We ran DFT (r2SCAN) on YScO$_3$ (Ibca) and found that its E$_f$ is -3.83 eV per atom.
When Bi$_5$Te$_6$ (Cm) is calculated with r2SCAN+rVV10, the density ρ is 6.79 g/cm^3, the decomposition energy ΔE$_d$ (compound minus competing phases) is 83 meV per atom and the cohesion energy is 2.69 eV per atom.
When LiMgHf$_2$B$_5$ (P$\bar{3}$m1) is calculated with DFT (r2SCAN), the bulk modulus B is 93 GPa.
When a P-on-S substitution in Ag$_3$Al$_5$S$_9$ (P1) is calculated with the study of a defect (r2SCAN+rVV10, against HSE06's band edges), the defect formation energy (DFE) with E$_F$ at the center of the band gap, under defect-favoring growth conditions is -0.22 eV.
When NbGa$_2$Al (I4/mmm) is calculated with DFT (r2SCAN), the magnetic moment per atom is 0.00 Bohr magnetons per atom.
When NaTlCu$_{12}$Al$_{16}$Th$_2$O$_{48}$ (F23) is calculated with DFT (r2SCAN), the volume per atom is 9.1 Å³ per atom.
We ran hybrid DFT (HSE06) on Y$_7$H$_2$O$_7$F$_5$ (R3) and found that its theoretical bandgap is 5.41 eV.
We ran r2SCAN+rVV10 on Sb$_{23}$O$_{30}$F$_3$ (Cm) and found that its volume per atom is 18.1 Å³ per atom.
When FeSi7H6 (P-43m) is calculated with DFT (r2SCAN), the bulk modulus B is 102 GPa.
We ran DFT (r2SCAN) on the Pt$_8$Ge(100) surface (I4/mmm) and found that its specific surface energy is 1.69 J/m².
When WRh (Pnma) is calculated with DFT (r2SCAN), the volume per atom is 14.7 Å³ per atom.
In the lab, TeO3 (R-3c) shows an optical gap of 3.1 eV (at an unstated temperature, by diffuse reflectance). We ran hybrid DFT (HSE06) on beta-TeO$_3$ and found that its theoretical direct band gap is 3.11 eV and its theoretical SOC-corrected band gap is 3.08 eV.
We ran DFT (r2SCAN) on the (10-17) surface of LaThB4C2 (R-3m) and found that its specific surface energy is 1.65 J/m².
We ran DFT (r2SCAN) on Ni2ZrSb (Pnma) and found that its magnetic moment per atom is 0.00 Bohr magnetons per atom.
We ran DFT (r2SCAN) on beta-B$_2$O$_3$ and found that its energy gain upon hole self-trapping is 1.02 eV and its separation between the STH level and the top of the valence band is 2.67 eV.
When antiperovskite Sr$_3$SnO is calculated with HSE06 with spin-orbit coupling, the theoretical bandgap is 0.00 eV.
In the lab, MgSe (Fm-3m) shows a density of 4.21 g/cm³ (rock salt). In the lab, MgSe (phase not stated) shows a cohesive energy of 662 kJ/mol (heats of formation). We ran DFT (r2SCAN) on rock-salt MgSe (Fm$\bar{3}$m) and found that its density ρ is 4.18 g/cm^3, its decomposition energy ΔE$_d$ (compound minus competing phases) is 11 meV per atom and its cohesion energy is 3.58 eV per atom.
We ran DFT (r2SCAN) on Cd2O(O2) (R-3m) and found that its magnetic moment per atom is 0.00 Bohr magnetons per atom.
As measured, Ta0.5Hf0.5N0.5O1.5 (alloy, P21/c) has a band gap of 2.27 eV (diffuse reflectance). When HfTaO3N (P21/c) is calculated with hybrid DFT (HSE06), the theoretical bandgap is 3.57 eV.
When the Mn$_2$FeAl$_4$Si$_2$(107) surface (I4/mmm) (NM calculation) is calculated with DFT (r2SCAN), the specific surface energy is 2.38 J/m².
When ordered IrTe$_{1.5}$S$_{0.5}$ (P6$_3$/mmc) (NM calculation) is calculated with r2SCAN+rVV10, the E$_f$ is -0.30 eV per atom.
We ran r2SCAN+rVV10 on Ga$_2$O$_3$ (Pnma) and found that its magnetic moment per atom is 0.00 Bohr magnetons per atom.
We ran hybrid DFT (HSE06) on Y$_2$O$_2$Te (I4/mmm) and found that its theoretical direct band gap is 3.04 eV, its theoretical SOC-corrected band gap is 1.62 eV, its density ρ is 5.87 g/cm^3 and its decomposition energy ΔE$_d$ (compound minus competing phases) is -102 meV per atom.
We ran DFT (r2SCAN) on the (103) surface of LiCu5Nb2S8 (I-4m2) (remark: may be polar) and found that its specific surface energy is 0.56 J/m².